Simulation summary

Task: estimate the r2SCAN meta-GGA result for Ti2Bi2Sr2OF2 (I4/mmm).
Answer: volume 20.4 Å³/atom

Q: What does r2SCAN meta-GGA give for a substitutionally disordered alloy of Co1−xAlx (x = 0.254) (Fm-3m)?
A: The volume is 11.6 Å³/atom.

Q: What does r2SCAN meta-GGA give for Ru2YSi2 (I4/mmm)?
A: The volume is 16.6 Å³/atom.

Task: estimate the r2SCAN meta-GGA result for stannite CZTSe.
Answer: volume 23.1 Å³/atom
As measured, it has a volume of 22.93 Å³/atom (diffraction).

Task: estimate the r2SCAN+rVV10 result for C4H4O4Pb (P21/c).
Answer: volume 10.4 Å³/atom
Experimentally, C4H4O4Pb (P21/c) has a volume of 10.92 Å³/atom (291 K, diffraction).

Q: What does r2SCAN meta-GGA give for a random alloy of YMg0.733Au0.267 (Pm-3m)?
A: The volume is 26.3 Å³/atom.

Q: What does r2SCAN+U give for a substitutionally disordered alloy of LaVxCo1−xO3 (x = 0.5) (Pnma)?
A: The volume is 12.2 Å³/atom.

Q: What does r2SCAN meta-GGA give for a random alloy of Au3In0.25Sc0.75 (Pmmn)?
A: The volume is 18.1 Å³/atom.